- alpha-MoB2 in P6/mmm, at 10 GPa: DFT-LDA density of states within about 0.2 eV of the Fermi energy 0.467 states/eV per atom, mean magnitude of the group velocity on the Fermi surface 6.754 10⁵ m/s
- Lu in P6$_{3}$/mmc, No. 194, at 0.5 GPa: PBE+D3 density of states within about 0.2 eV of the Fermi energy 1.581 states/eV per atom, mean magnitude of the group velocity on the Fermi surface 3.322 10⁵ m/s
- rock-salt ZrN in Fm-3m, at 2.5 GPa: GGA-PBEsol density of states within about 0.2 eV of the Fermi energy 0.322 states/eV per atom, mean magnitude of the group velocity on the Fermi surface 10.46 10⁵ m/s, Drude plasma energy ħω_p averaged over directions 8.984 eV, directionally averaged resistivity–mean free path product 6.539 10⁻¹⁶ Ω m² [measured: ZrN (Fm-3m): plasma energy = 7.35 eV (film, 295 K, Drude-Lorentz fit to published optical spectra)]
- TiP-type ZrAs in P63/mmc, at 16 GPa: r²SCAN density of states within about 0.2 eV of the Fermi energy 0.266 states/eV per atom
- Ni3ZnN in Pm-3m: PBE+rVV10L density of states within about 0.2 eV of the Fermi energy 0.667 states/eV per atom
- A15 V$_{3}$Sb in Pm$\bar{3}$n, No. 223: MS2 (remark: doubtful) density of states within about 0.2 eV of the Fermi energy 0.419 states/eV per atom
- Cu3Au in Fm-3m: GGA-PBEsol density of states within about 0.2 eV of the Fermi energy 0.294 states/eV per atom, mean magnitude of the group velocity on the Fermi surface 10.98 10⁵ m/s
- Nb in Im-3m, at 8 GPa: DFT-LDA density of states within about 0.2 eV of the Fermi energy 1.445 states/eV per atom, mean magnitude of the group velocity on the Fermi surface 5.896 10⁵ m/s
- TiN, -3.6% uniaxial strain along [110]: r²SCAN density of states within about 0.2 eV of the Fermi energy 0.398 states/eV per atom, mean magnitude of the group velocity on the Fermi surface 7.311 10⁵ m/s, Drude plasma energy ħω_p averaged over directions 7.958 eV, directionally averaged resistivity–mean free path product 5.972 10⁻¹⁶ Ω m², total energy per atom referenced to zero strain 19.16 meV atom⁻¹, uniaxial stress (+ tensile, − compressive) -18.36 GPa [measured: unstrained TiN (Fm-3m): plasma energy = 7 eV]
- LaPd in Cmcm, No. 63: vdW-DF2 density of states within about 0.2 eV of the Fermi energy 0.874 states/eV per atom, mean magnitude of the group velocity on the Fermi surface 4.540 10⁵ m/s
- AlB2-type TaB2 in P6/mmm, -2.4% uniaxial strain along [11-20]: GGA-PBEsol density of states within about 0.2 eV of the Fermi energy 0.331 states/eV per atom, mean magnitude of the group velocity on the Fermi surface 8.789 10⁵ m/s, Drude plasma energy ħω_p averaged over directions 9.297 eV, directionally averaged resistivity–mean free path product 5.691 10⁻¹⁶ Ω m², total energy per atom referenced to zero strain 8.886 meV atom⁻¹, uniaxial stress (+ tensile, − compressive) -13.42 GPa
- Cd2STe in R-3m: GGA-PBEsol density of states within about 0.2 eV of the Fermi energy 0.257 states/eV per atom, mean magnitude of the group velocity on the Fermi surface 5.303 10⁵ m/s